Crystal & Symmetry & System & Theory & Result & experiment \\
\hline
tetragonal PbSnSeTe & P4/mmm & -3% (001) biaxial strain & GGA-PBE & lattice parameter along the a axis 4.347 Å; c 6.328 Å; mass density 7.393 g/cc; nearest-neighbor distance averaged over all atoms 3.074 Å; min. Te–1NN distance 3.074 Å; maximum distance from Te to its first-shell neighbors 3.164 Å & - \\
rhombohedral Hf$_6$Co$_8$Pd$_7$Ga$_8$ intermetallic & R3m & - & GGA-PBE & lattice parameter along the a axis 8.639 Å; c 21.16 Å & - \\
cubic lanthanum sesquioxide & Ia$\bar{3}$ & - & GGA-PBE & lattice parameter along the a axis 11.40 Å; mass density 5.841 g/cc; nearest-neighbor distance averaged over all atoms 2.426 Å; shortest interatomic distance involving La 2.423 Å & a = 11.4 Å (powder), density 5.898 g/cm³ (cubic) \\
alpha-molybdenum digermanide & - & - & r²SCAN & lattice parameter along the a axis 6.352 Å; unit-cell edge length b 3.461 Å; c 8.579 Å; mass density 8.496 g/cc; nearest-neighbor distance averaged over all atoms 2.592 Å; min. Ge–1NN distance 2.535 Å & a = 6.343, b = 3.451, c = 8.582 Å (diffraction, on the paper's own axes); MoGe2 (β, MoSi2 type, I4/mmm): density 8.91 g/cm³ (X-ray) \\